DFT results

crystal & symmetry & case & experiment & functional & result \\
\hline
CaCd3Al & I4mm & at 2 GPa & - & PBEsol+D3(BJ) & electronic DOS in a window of about ±0.2 eV centered on the Fermi energy 0.464 states/eV per atom \\
ordered Na$_{0.5}$Li$_{1.5}$SrTe$_{2}$ & Cm & - & - & PET-MAD-S 1.6 (machine-learned potential) & lowest optical phonon frequency at Γ (imaginary shown as negative) 52.44 cm^-1 \\
Ba$_{3}$Ti$_{2}$Se$_{6}$ & I4/mmm & - & - & PBEsol+SOC & maximum magnitude of the site-projected orbital moment 0.015 μ_B \\
Zr$_{2}$AgAs$_{4}$ & P$\bar{4}$m2 & - & - & HSE12s+SOC & V/N 19.8 Å³ per atom \\
Hf$_{2}$ZrS$_{2}$Se$_{4}$ & C2/m & - & - & r2SCAN+D3(BJ) & V/N 24.5 Å³ per atom \\
ordered BaZr$_{0.5}$Ti$_{0.5}$O$_{3}$ & Fm$\bar{3}$m & - & BaZr0.5Ti0.5O3 (alloy, Pm-3m): band gap 3.3 eV (diffuse reflectance) & HSE06 & computed energy gap 3.87 eV \\
NiGe$_{2}$ & Fm$\bar{3}$m & - & - & SevenNet-0 (machine-learned potential) & lowest optical phonon frequency at Γ (imaginary shown as negative) 137.4 cm^-1 \\
ordered Sn$_{0.375}$Si$_{0.125}$Ge$_{0.5}$ & Pmm2 & - & - & PBEsol & V/N 26.7 Å³ per atom \\